Calculated properties

The (11-20) surface of BaVF6 (space group R-3m) (11.1 Å film) was studied in HSE06, where its ionization potential equals 8.09 eV.

Within SOGGA, a (001) slab of Rh-Sn compound Rh2Sn (space group No. 62) (8.0 Å film) is found to have a work function φ of 4.61 eV.

Within PBEsol, a (001) slab of calcium zinc germanide CaZn3Ge2 (space group No. 12) (13.5 Å film) is found to have a DOS within ~0.2 eV of EF of 0.279 states/eV per atom.

Within r2SCAN+SOC, the lead cadmium tin telluride Pb3CdSnTe5 (space group No. 8) (remark: doubtful: the gap is so narrow that the bands may be inverted) is found to have a harmonic average of the effective mass of holes over crystal directions of 0.078 m0.

Within r²SCAN, Y4CNS2 (space group P2/m) is found to have a DOS within ~0.4 eV of EF of 0.227 states/eV per atom.

Within HSE06, a slab cut parallel to the (10-10) plane of Cu-Al compound Cu2Al (about 11 Å thick ({211} on the underlying cubic axes)) is found to have a work function φ of 4.46 eV.

Within PBEsol, the Ba-Mg-Zn-Al compound BaMgZn2Al2 (space group No. 164) is found to have a DOS within ~0.4 eV of EF of 0.465 states/eV per atom.

A sheet of CrSeI (space group P21/m) (2 layers) was studied in HSE12s, where its ionization potential equals 5.95 eV.

Within HSE06, Au_Ag (4-fold site) in La-Ag-Al compound LaAg2Al2 (space group No. 67) (1 in 12) is found to have a DOS within ~0.4 eV of EF of 0.474 states/eV per atom.

Within r²SCAN, the (100) surface of BaPdInSn2 (space group I4mm) (9.7 Å film) is found to have a work function φ of 3.58 eV.

Neutral V_Te (next to 3 La, 2 Sc and 1 Y) in lanthanum yttrium scandium telluride La3Y2ScTe6 (space group No. 12) (36-atom cell, from the pure elements) was studied in SevenNet-0 (machine-learned potential), where its defect formation enthalpy ΔHf equals 3.62 eV.

Within HSE06, a neutral Pb vacancy in K2PbHfSe4 (space group P2/m) (32-atom cell) is found to have a calculated maximum bandgap in the neighbourhood of the Fermi energy of 1.292 eV and a calculated occupied-unoccupied gap of 0.117 eV.

Within r²SCAN, I_Se in Cu5Se2O (space group No. 11) (1 in 8) is found to have a substitution energy E_sub of 0.35 eV.

Zn_Li (site 3 of 3) in lithium tantalum oxide Li3TaO4 (space group No. 13) (1 in 12) was studied in PBEsol, where its substitution energy E_sub equals 4.13 eV.

Te_As in cesium lithium arsenide Cs3Li3As2 (space group No. 166) (1 in 8) was studied in PBEsol, where its a-axis lattice constant equals 6.435 Å, its unit cell dimension c equals 22.44 Å, its average distance from the dopant site to its 3 nearest neighbors equals 2.661 Å and its volume change per atom equals 2.368 %.

chalcopyrite ZnSiAs2 (space group No. 122) was studied in r²SCAN, where its a-axis lattice constant equals 5.611 Å and its unit cell dimension c equals 10.91 Å. In the lab, it shows a = 5.61, c = 10.88 Å.

Within PBEsol, the La-Au-Zn compound La8AuZn2 (space group No. 12) is found to have a volume of 29.3 Å³ per atom.

Within r²SCAN, Rh_Cu in barium copper oxide BaCu2O2 (space group No. 141) (1 in 12) is found to have a net spin magnetisation per cell of 2 μB and a highest spin moment of any atom of 1.141 μB.

Within PBEsol+SOC, GdTaO4 (space group P2/c) is found to have a highest spin moment of any atom of 6.742 μB and a maximum on-site orbital magnetic moment (absolute value) of 0.015 μB.

Within PET-OMat-S (machine-learned potential), a (11-20) slab of Ta-Ni-Cu compound TaNiCu (space group No. 187) (10.3 Å film) is found to have an E_surf of 2.23 J/m2.

Mg2Zn3S4Se(100) surface (space group No. 119) (5.8 Å film) was studied in PBEsol+D3(BJ), where its calculated minimum vertical band gap equals 2.511 eV.

Within HISS+SOC, the lanthanum ruthenium silicide LaRuSi2 (space group No. 11) is found to have a DOS within ~0.2 eV of EF of 0.302 states/eV per atom.

Y2MnAsO8 (space group I-4m2) was studied in PET-OMat-S (machine-learned potential) (remark: without LO-TO splitting), where its highest Γ-point phonon frequency equals 832 cm⁻¹.

the Co-Pd-Al compound Co4PdAl5 (space group No. 123) was studied in r²SCAN, where its ΔHf equals -0.60 eV atom⁻¹.